formula; space group; theory; volume [Å³/atom]; experimental value
As8Te3; R-3m; rev-vdW-DF2; 24.4; -
silicon disulfide; Pa-3; rev-vdW-DF2; 15.8; SiS2 (I-42d): volume 21.34 Å³/atom (diffraction)
SnCo4Nb8Sb3; Cm; DFT-HSE06; 17.3; -
RuCrTi2N4; P3m1; DFT-PBEsol; 9.1; -